Simulation summary

[r2SCAN, from the optical spectrum] B2 NiAl (space group Pm-3m): intraband plasma frequency = 7.31 eV
[vdW-DF-cx] Sn2Zr (space group No. 70): calculated VBM–CBM gap = 0.00 eV
[r²SCAN] Fe3GaSi2 (space group No. 191): crystal density = 6.01 g/cm^3, E_hull (compound itself excluded from the hull) = 15 meV per atom, cohesive energy per atom = 4.57 eV per atom, electronic density of states at the Fermi level N(EF) = 0.26 per eV per atom
[r²SCAN] KLiO (space group No. 64): atomic volume = 14.5 A^3/atom
[DD-r2SCANH] scandium sesquisulfide (space group No. 70): calculated VBM–CBM gap = 2.23 eV; vs measured: band gap 2.53 eV (powder, diffuse reflection spectroscopy)
[r²SCAN] CrB-type NiPr: second-largest principal plasma energy ħω_p as a fraction of the largest = 0.89, fraction of incident solar radiation absorbed by a flat surface = 40 %, T_vis (daylight, 10 nm thick film) = 18.3 %, LSPR quality factor −ε′/ε″ (λ = 555 nm) = 0.12, reflectance R at λ = 555 nm = 59 %, difference in %R between polarizations (λ = 555 nm) = 2 points
[r²SCAN] CuIrMg2O6 (space group No. 146): maximum on-site magnetic moment = 0.86 μB, saturation magnetisation μ_0M_s = 0.00 T
[G0W0@r2SCAN (with r2SCAN's spin-orbit coupling added)] B2BaBi2O7 (space group No. 176): calculated Eg^dir (G0W0+SOC) = 3.87 eV, calculated direct QP gap minus fundamental QP gap (G_0W_0, SOC included) = 0.05 eV
[Boltzmann equation in r2SCAN] KLaI4 (space group P2/c), temperature: 300: average phonon linewidth-to-frequency ratio at room temperature from the Boltzmann transport equation with r2SCAN = 23.00 %
[r²SCAN] Cu2Se3Si (space group No. 9): calculated Kane parameter Ep for the transition across the lowest direct bandgap = 1.87 eV
[r²SCAN] Al3Pd4Zn (space group No. 146): r2SCAN resistivity of a square wire of width 8 nm at room temperature = 26.0 μΩ·cm
[r2SCAN+U] GeNi4O8Ti (space group No. 216): enthalpy of formation = -1.85 eV per atom
[the bands' velocities (r2SCAN, with PBEsol's spin-orbit correction)] N2ThY (space group No. 166): plasma energy ħω_p calculated with r2SCAN, including any SOC shift = 5.08 eV
[HSE06] AlO6Ta2 (space group No. 136): calculated Eg^dir = 1.54 eV
[r²SCAN] C3Mo2Y2 (space group No. 12): magnetization M = 0.00 μB/atom
[r²SCAN] Al2GaN3 (space group No. 8): r2SCAN Boltzmann-transport lattice thermal conductivity κl along the best-conducting direction at room temperature = 155.99 W/(m·K), isotopically pure average lattice thermal conductivity at room temperature (r2SCAN, BTE) = 134.59 W/(m·K), four-phonon (4ph) share of scattering among the phonons responsible for heat transport at room temperature from the Peierls–Boltzmann equation in r2SCAN = 1.9 %, r2SCAN BTE mean free path Λ50 at 50% thermal conductivity accumulation at room temperature = 624.8 nm, lattice thermal conductivity κa at room temperature from r2SCAN BTE calculations = 110.27 W/(m·K), BTE-calculated b-direction phonon thermal conductivity κph at room temperature in r2SCAN = 155.99 W/(m·K)
[PBEsol] Cu2Si2Y (space group No. 139): atomic volume = 15.3 A^3/atom
[r2SCAN+rVV10] Cs6HgO2 (space group P-31m), (0001) surface: E_surf = 0.16 J m-2
[r²SCAN] CaCu4P4Pr2 (space group No. 164): enthalpy of formation = -0.95 eV per atom
[r2SCAN+U] CaF6Mo (space group No. 148): atomic volume = 16.3 A^3/atom
[r²SCAN] K4Hf5O12 (space group P-3m1): calculated VBM–CBM gap = 3.80 eV
[PBEsol] Ni5Rh4 (space group No. 139): crystal density = 10.91 g/cm^3, E_hull (compound itself excluded from the hull) = 49 meV per atom, electronic density of states at the Fermi level N(EF) = 1.65 per eV per atom
[Boltzmann equation in r2SCAN] CdMg2S5Zn2 (space group No. 36), temperature: 300, grain: 20: average lattice thermal conductivity at room temperature from the Boltzmann transport equation with r2SCAN = 7.66 W/(m·K), smallest eigenvalue of the κL tensor at room temperature (r2SCAN-BTE) = 6.23 W/(m·K), lattice thermal conductivity anisotropy ratio κ_max/κ_min at room temperature (BTE, r2SCAN) = 1.48, average phonon linewidth-to-frequency ratio at room temperature from the Boltzmann transport equation with r2SCAN = 1.13 %, fraction of the phonon thermal conductivity carried by interband tunneling at room temperature (r2SCAN BTE) = 2.29 %, direction-averaged κL (r2SCAN, 300 K, 20 nm grains) = 1.81 W/(m·K)
[r²SCAN] GeMn3N (space group No. 140): crystal density = 6.66 g/cm^3, E_hull (compound itself excluded from the hull) = 9 meV per atom, cohesive energy per atom = 4.06 eV per atom, electronic density of states at the Fermi level N(EF) = 0.39 per eV per atom